When SrCeHg2 (space group P4/mmm) is calculated with HISS (remark: doubtful: it includes the strain energy of another functional's geometry), the enthalpy of mixing ΔH_mix from the Pm-3m end members CeHg and SrHg is 337.5 meV per atom. When InGa2P2As (space group #119) is calculated with vdW-DF3-opt2, the effective mass of electrons is 0.05 mₑ. We ran PET-MAD-S 1.6 (machine-learned potential) on IrCu8 (space group I4/mmm) (+1.5% uniaxial strain along [110], other dimensions held) (remark: without LO-TO splitting) and found that its highest Γ-point phonon frequency is 223 cm-1. We ran DFT (PBEsol) on Sc2VZnN (space group #123) and found that its net spin moment is 0.24 μB per atom. We ran rVV10 on InSb3SeTe5 (space group #6) and found that its volume is 32.8 Å^3/atom. We ran CHGNet 0.3.0 (machine-learned potential) on TiO2-II (space group Pbcn) and found that its volume is 10.6 Å^3/atom. In experiments on TiO2 (P42/mnm), the volume is 10.39 Å³/atom (300 K, diffraction). We ran DFT (r2SCAN) on ordered Cd0.4Zn0.6S (space group #160) (remark: without LO-TO splitting) and found that its highest Γ-point phonon frequency is 341 cm-1. When Mg2Si (space group Fm-3m) is calculated with DFT (LDA) (remark: without LO-TO splitting), the highest Γ-point phonon frequency is 288 cm-1. Experimentally, Mg2Si (Fm-3m) has a highest zone-centre phonon of 267 cm⁻¹ (at 300 K). We ran WC on wurtzite MgTe (remark: without LO-TO splitting) and found that its highest Γ-point phonon frequency is 261 cm-1. When CsNaSeF6 (space group #149) is calculated with HSE06+BSE, the lowest direct exciton binding energy is 2.409 eV, the photon energy of the first optically allowed exciton resonance is 3.452 eV and the refractive index at λ = 589 nm from the Bethe–Salpeter equation is 1.603. When Mg3La3AlGa2Si3 (space group #5) is calculated with AM05, the D(E) averaged from about 0.4 eV below to about 0.4 eV above E_F is 0.390 states/eV per atom. We ran HISS on HfMo2VC4 (space group P4/mmm) and found that its calculated energy gap is 0.00 eV. When Ca3La3AsP2S3 (space group #8) is calculated with DFT (r2SCAN), the hole effective mass (harmonic mean over directions) is 0.730 mₑ, the frequency of the highest optical mode at Γ in the computed cell is 265.8 cm-1 and the enthalpy of mixing ΔH_mix from the R3m end members CaLaAsS and CaLaPS is 0.923 meV per atom. When BaB2HfO6 (space group #148) is calculated with hybrid DFT (HSE06), the B_0 is 99 GPa. We ran MACE-MPA-0 (machine-learned potential) on ordered Ti0.5Zr0.5MoSi (space group #107) and found that its B_0 is 204 GPa. We ran r2SCAN+D4 on CsCd2GaSe4 (space group #121) (remark: doubtful) and found that its hole effective mass (harmonic mean over directions) is 0.378 mₑ. We ran AM05 on RuAu (space group #129) (lattice parameters set to NiAu values) and found that its D(E) averaged from about 0.2 eV below to about 0.2 eV above E_F is 0.903 states/eV per atom and its mean Fermi velocity ⟨v_F⟩ is 3.725 10⁵ m/s. We ran DFT (PBEsol) on ordered In0.5Al0.5N (space group #156) (uniaxial strain ε = +0.8% along [1-100]) (remark: without LO-TO splitting) and found that its highest Γ-point phonon frequency is 704 cm-1. When Cs4Zn2SnSi (space group Amm2) is calculated with SevenNet-l3i5 (machine-learned potential) (remark: doubtful: it relaxed to a cell whose proportions differ from the given one's by over 8%), the volume is 42.3 Å^3/atom. We ran hybrid DFT (HSE06) on BeSe (space group #136) and found that its calculated energy gap is 3.77 eV. Experiment gives BeSe (F-43m) a band gap of 4.2 eV. We ran hybrid DFT (HSE06) on Ag4Cu (space group Fmmm) and found that its calculated energy gap is 0.00 eV. We ran HISS on ordered Sr2AuAs0.5P0.5 (space group #10) and found that its volume is 32.7 Å^3/atom. We ran DFT (r2SCAN) on wurtzite BP and found that its density is 2.981 g/cm³, its average nearest-neighbor distance ⟨d_NN⟩ is 1.957 angstrom, its unit-cell parameter a is 3.188 angstrom, its c is 5.290 angstrom and its shortest distance between boron and a neighbouring atom is 1.957 angstrom. In experiments on BP (F-43m), the density is 2.9 g/cm³. When ordered Ba0.5Sr0.5 (space group #221) is calculated with DFT (r2SCAN), the volume is 60.9 Å^3/atom. When ordered Mg0.25Zn0.75S (space group #156) (lattice parameters set to MgCd3S4 values) is calculated with hybrid DFT (HSE06), the frequency of the lowest Γ-point optical mode (negative values denote imaginary frequencies) is 55.94 cm-1. When Y6BiO12 (space group #148) (-4.5% (11-20) biaxial strain) is calculated with DFT (PBEsol), the frequency of the lowest Γ-point optical mode (negative values denote imaginary frequencies) is 110.7 cm-1. We ran hybrid DFT (HSE06) on W6MoRh (space group #65) and found that its B_0 is 315 GPa. We ran r2SCAN+D3(BJ) on MgCd2Cl6 (space group C2/m) and found that its calculated smallest valence-to-conduction band gap at the same k-point is 4.587 eV. When CuAl5 (space group P2/m) (on the lattice of AgAl5) is calculated with DFT (PBEsol), the D(E) averaged from about 0.2 eV below to about 0.2 eV above E_F is 0.392 states/eV per atom. When Sr2PdPtGe6 (space group #38) is calculated with DFT (PBEsol), the frequency of the lowest Γ-point optical mode (negative values denote imaginary frequencies) is 79.22 cm-1. We ran DFT (r2SCAN) on MgCd3S2Se2 (space group R3m) (+2% biaxial strain in the (0001) plane, other dimensions held) and found that its frequency of the lowest Γ-point optical mode (negative values denote imaginary frequencies) is 27.08 cm-1. We ran DFT (PBEsol) on CeNi2B2C (space group I4/mmm) and found that its calculated energy gap is 0.00 eV. In experiments on CeNi2B2C (I4/mmm), the band gap is 0 eV (LuNi2B2C type, a metal, no gap).